First-principles data

Formula	Symmetry	Method	Result	lab value
FePd₂Ni₅	I4/mmm	EAM (force field)	Hill-averaged shear modulus GH 53.00 GPa; E_Hill 142.0 GPa; elastic modulus C11 196.2 GPa; elastic modulus C12 122.2 GPa; elastic modulus C13 132.7 GPa; elastic modulus C33 166.0 GPa	-
ordered Al₁.₅Ga₀.₅S₃	Cm	GGA-PBEsol	Hill-averaged shear modulus GH 18.71 GPa; E_Hill 46.68 GPa; highest Γ-point phonon frequency of the simulation cell 523.1 cm⁻¹; mixing energy relative to Ga₂S₃ and Al₂S₃ in the I41md structure 1.489 meV/atom; VRH Poisson's ratio 0.247; longitudinal wave velocity of the polycrystalline aggregate 4.820 km/s	-
Nb₈TaAl₃Mo₄	Pm-3m	PET-OMat-S (machine-learned potential)	Hill-averaged shear modulus GH 48.09 GPa; E_Hill 132.0 GPa; highest Γ-point phonon frequency of the simulation cell 309.0 cm⁻¹; mixing energy relative to Nb₂AlMo and Nb₂TaMo in the Fm-3m structure -30.58 meV/atom; VRH Poisson's ratio 0.373; longitudinal wave velocity of the polycrystalline aggregate 5.321 km/s	-
ZrInAl₂	I-4m2	PET-MAD-S 1.6 (machine-learned potential)	Hill-averaged shear modulus GH 73.09 GPa; E_Hill 173.6 GPa; elastic modulus C11 176.8 GPa; elastic modulus C12 72.12 GPa; elastic modulus C13 42.01 GPa; elastic modulus C33 171.3 GPa	-
Y₃CoTe	P2₁/m	PET-OMat-S (machine-learned potential)	Hill-averaged shear modulus GH 28.98 GPa; E_Hill 74.13 GPa; VRH Poisson's ratio 0.279; longitudinal wave velocity of the polycrystalline aggregate 4.032 km/s; speed of sound (shear waves, polycrystal) 2.233 km/s; elastic-constant Debye temperature TD 250.3 K	-
wurtzite InP	P63mc	GFN1-xTB (tight binding)	Hill-averaged shear modulus GH 24.76 GPa; E_Hill 66.22 GPa; elastic modulus C11 101.7 GPa; elastic modulus C12 53.85 GPa; elastic modulus C13 43.28 GPa; elastic modulus C33 126.9 GPa	InP (F-43m): shear modulus 34.3 GPa (isotropic average of measured elastic constants), Young's modulus 89 GPa
NbV₅	P-3m1	PET-OMat-S (machine-learned potential)	Hill-averaged shear modulus GH 14.16 GPa; E_Hill 41.29 GPa; elastic modulus C11 183.8 GPa; elastic modulus C12 151.9 GPa; elastic modulus C13 151.5 GPa; elastic modulus C33 181.2 GPa	-
CsAlBiH	P3m1	r²SCAN	Hill-averaged shear modulus GH 15.05 GPa; E_Hill 37.44 GPa; elastic modulus C11 58.53 GPa; elastic modulus C12 17.00 GPa; elastic modulus C13 11.95 GPa; elastic modulus C33 31.80 GPa	-